{"compound": "indium aluminum antimonide InAlSb2", "space_group": "R3m", "system": "at 2 GPa", "method": "GGA-PBE", "atomic volume [Å³/atom]": 31.8}
{"compound": "zirconium nitride Zr3N", "space_group": "P6322", "method": "SevenNet-l3i5 (machine-learned potential)", "atomic volume [Å³/atom]": 18.5}
{"compound": "lithium strontium aluminum telluride Li3SrAlTe4", "space_group": "P-43m", "system": "+2% (001) biaxial strain", "method": "GGA-PBE", "atomic volume [Å³/atom]": 32.5}
{"compound": "Ge2SnSe2Te", "space_group": "Imm2", "method": "PET-MAD-S 1.6 (machine-learned potential)", "atomic volume [Å³/atom]": 26.4}
{"compound": "manganese cobalt titanium oxide MnCoTiO4", "space_group": "Cmcm", "method": "PBE+U", "atomic volume [Å³/atom]": 12.4}
{"compound": "α-copper indium diselenide", "system": "+0.75% (001) biaxial strain", "lab value": "unstrained CuInSe2 (I-42d): volume 24.26 Å³/atom (diffraction)", "method": "r²SCAN", "atomic volume [Å³/atom]": 24.7}
{"compound": "SrHgAsBr", "space_group": "Pmm2", "method": "GGA-PBEsol", "atomic volume [Å³/atom]": 29.3}
{"compound": "Co2GeSi", "space_group": "P21", "method": "PET-MAD-S 1.6+D3(BJ) (machine-learned potential)", "atomic volume [Å³/atom]": 11.0}
{"compound": "Mn-Fe-Co compound Mn3Fe4Co", "space_group": "C2/m", "system": "+1% uniaxial deformation along [100]", "method": "GGA-PBEsol", "atomic volume [Å³/atom]": 10.9}
{"compound": "zirconium tungsten germanide ZrWGe", "space_group": "Ima2", "method": "PET-OMAD-S (machine-learned potential)", "atomic volume [Å³/atom]": 17.0}
{"compound": "PbCdGeS4", "space_group": "I-4", "system": "+1.2% (001) biaxial strain", "method": "GGA-PBE", "atomic volume [Å³/atom]": 29.7}
{"compound": "zinc cadmium gallium oxide ZnCdGa4O8", "space_group": "F-43m", "method": "SevenNet-l3i5 (machine-learned potential)", "atomic volume [Å³/atom]": 11.4}
{"compound": "Hf2ZrSiO8", "space_group": "I-4m2", "system": "-1.5% biaxial strain in the (001) plane", "method": "r²SCAN", "atomic volume [Å³/atom]": 11.7}
{"compound": "SnSiGe2", "space_group": "P3m1", "system": "-3% uniaxial deformation along [1-100]", "method": "GFN1-xTB (tight binding)", "atomic volume [Å³/atom]": 25.2}
{"compound": "Co3NiGeSi3", "space_group": "R3", "system": "-1% biaxial strain in the (0001) plane", "method": "GGA-PBEsol", "atomic volume [Å³/atom]": 10.9}
{"compound": "Ga4As3Sb", "space_group": "R3m", "system": "-0.8% biaxial strain in the (0001) plane", "method": "r²SCAN", "atomic volume [Å³/atom]": 24.0}